First-principles data

Task: estimate the HSE06@PBE result for α-LiAlO₂(112̄0) surface [No. 166] (4.2 Å film).
Answer: calculated bandgap 4.13 eV

Task: estimate the HSE06@PBE result for Sn₂GeSeTe₂(112̄0) surface [No. 156] (8.7 Å film).
Answer: calculated bandgap 1.07 eV

Experiment gives bulk Sb2S3 (orthorhombic, Pnma) a band gap of 1.72 eV (298 K, direct).
Q: What does DFT (LDA) give for a sheet of Sb2S3 [R-3m] (2 layers)?
A: The calculated bandgap is 0.39 eV.

Task: estimate the PBEsol0 result for In₂GaB₃Al₂P₈ [No. 6].
Answer: calculated bandgap 1.78 eV

Task: estimate the LDA (VWN) result for NiRhAs₂Se₆ [No. 5].
Answer: calculated bandgap 0.00 eV

Q: What does DFT-PBE give for IrSbS(110) surface [No. 31] (12.1 Å film)?
A: The calculated bandgap is 0.34 eV.

In the lab, bulk CaSe (NaCl structure, Fm-3m) shows a band gap of 3.85 eV (2 K, indirect, X-Gamma).
Task: estimate the HSE06@PBE result for rock-salt CaSe(001) surface (8.8 Å film).
Answer: calculated bandgap 3.44 eV

Q: What does DFT-r2SCAN give for TaWMoAsP2 [Cm]?
A: The calculated bandgap is 0.00 eV.

Q: What does HSE06@PBE give for Ca₂F₃Cl [No. 160]?
A: The calculated bandgap is 7.30 eV.

Q: What does DFT (LDA) give for Sc₂AlIn₂GaN₆ [No. 5]?
A: The calculated bandgap is 2.18 eV.

Q: What does HSE06@PBE give for the (11-20) surface of In3P2As [P3m1] (8.5 Å film)?
A: The calculated bandgap is 1.62 eV.

Experimentally, bulk GeTe (amorphous) has an optical gap of 0.5 eV (300 K, photon energy where absorption coefficient is 100 cm-1, optical absorption).
Task: estimate the RPBE result for rock-salt GeTe(100) surface [No. 225] (18.0 Å film) (remark: doubtful: the cells may differ in a second way, such as a distortion that only some of them made, so their differences needn't come from the stated change).
Answer: calculated bandgap 0.48 eV

In experiments on bulk PbSe0.5Te0.5 (alloy, Fm-3m), the band gap is 0.3 eV (300 K, optical gap).
Q: What does DFT-HSE06 give for Pb₂SeTe(112̄0) surface [No. 166] (8.9 Å film)?
A: The calculated bandgap is 1.42 eV.

Q: What does vdW-DF-C09 give for a sheet of Sb₄S₃Te₃ [No. 8] (2 layers)?
A: The calculated bandgap is 0.31 eV.

Q: What does DFT (LDA) give for Ir₂PdNiSi₃Ge [No. 6]?
A: The calculated bandgap is 0.00 eV.

Task: estimate the DFT (LDA) result for a (110) film of In2TeSe (about 9 Å thick ({100} on the underlying cubic axes), with La for the outermost In).
Answer: calculated bandgap 0.00 eV